We ran PBEsol on monoclinic Sr₃Si₂P₄ (C2/c, no. 15) and found that its electron effective mass is 0.39 mₑ. When rhombohedral octalithium stannate (R3̄, no. 148) is calculated with PBE (remark: doubtful: it includes the strain energy of another functional's geometry), the E_f is -1.84 eV atom⁻¹. We ran PBE on CdGeN2 (P3m1) and found that its cell volume per atom is 14.1 A^3/atom. We ran SCAN on tetragonal RuPt₂Ni (P4/mmm, no. 123) (-3.6% uniaxial strain along [110]) and found that its calculated VBM–CBM gap is 0.00 eV. Measurements on CsH (Fm-3m) find a volume of 32.40 Å³/atom (diffraction). We ran PET-OMat-S (machine-learned potential) on B1 caesium hydride and found that its cell volume per atom is 33.5 A^3/atom. We ran rigid-ion Morse (force field) on orthorhombic dibarium stannate (Pnma, no. 62) and found that its lowest optical phonon frequency at Γ (imaginary shown as negative) is -108.2 cm⁻¹. When orthorhombic RbCoVO₄ (Pna2₁, no. 33) is calculated with PBE+U, the cell volume per atom is 18.1 A^3/atom. When rhombohedral ordered In₁.₅Al₀.₅O₃ (R3, no. 146) is calculated with WC, the hole effective mass (harmonic mean over directions) is 3.118 mₑ.